Simulation summary

Crystal, Symmetry, Case, Functional, Computed band gap [eV], observed
Na2MnSnS4, I-4, -, DD-PBE0, 2.8, "NaSn0.5Mn0.5S2 (alloy, trigonal, R-3m): band gap 0.7 eV"
Ga2B4N3As3, Amm2, -, DD-PBE0+SOC, 0.9, -
L12 TiPd3, -, -3.6% uniaxial strain parallel to [111], r²SCAN, 0.0, -
CdZnTiSe4, No. 82, -, HSE, 2.1, -
TaCoS2, No. 14, at 6 GPa, rev-vdW-DF2, 0.0, -
Al2GeSe, No. 122, ε_biax = -2.4% in the (001) plane, MS1, 1.4, -
ZnPtF6, No. 148, -, HSE, 4.3, -
CeNF, No. 166, [1-100]–[0001] shear strain: +3.6%, HSE, 2.2, -
TiNb15, No. 221, ε_biax = +1.6% in the (110) plane, HISS, 0.0, -
FeV2S6, No. 12, "+2% [010] uniaxial strain, lateral dimensions fixed", r2SCAN+D3(BJ), 0.0, -
SnTiTe4, P2/m, -, rev-vdW-DF2, 0.0, -
indium sulfide, No. 9, -, HSE, 2.7, "In2S3 (I41/amd): band gap 2.12 eV (powder, optical characterisation)"
Sn3Ge2Si, No. 156, ε_biax = -0.75% in the (0001) plane, HSE, 0.0, -
SrCa5Te6, No. 12, -, DD-r2SCANH, 2.8, -
Ga2Al2NAs3, No. 115, "+2.25% equibiaxial strain in (001), other strain components zero", HSE, 1.2, -
As4S2TeSeCl4, No. 8, -, HSE06+D3, 1.7, -